DFT results

At the GGA-PBEsol level, orthorhombic Y6AsS4 (No. 63) shows a mean atomic volume of 21.7 Å³/atom.
According to r2SCAN+D3(BJ), triclinic C4N5S3 (No. 2) (ε_[010] = -2%, uniaxial) has a largest S–ligand distance in the first coordination shell of 1.726 Å.
Measurements on SmZn5 (P6/mmm) find a volume of 17.68 Å³/atom (diffraction). According to r²SCAN, hexagonal SmZn5 (No. 191) has a mean atomic volume of 17.4 Å³/atom.
At the GGA-PBEsol level, monoclinic Sr2AuBiO6 (No. 12) shows a B0 of 101 GPa.
According to SOGGA, tetragonal Ag12AuIn3 (No. 123) has a near-Fermi-level density of states (DOS, window half-width ≈ 0.4 eV) of 0.295 states/eV per atom.
At the LDA level, hexagonal U2Zr (No. 191) shows a near-Fermi-level density of states (DOS, window half-width ≈ 0.2 eV) of 1.986 states/eV per atom and a Fermi velocity averaged over the Fermi surface of 1.994 10⁵ m/s.
According to MACE-MPA-0 (machine-learned potential), trigonal NbV5 (No. 164) (ε_[0001] = -2%, uniaxial) has an energy relative to the unstrained structure of 0.908 meV atom⁻¹ and a σ_uniaxial (tensile > 0) of -0.896 GPa.
According to vdW-DF-cx, hexagonal LaLi3Al2 (No. 191) has a mean atomic volume of 21.2 Å³/atom.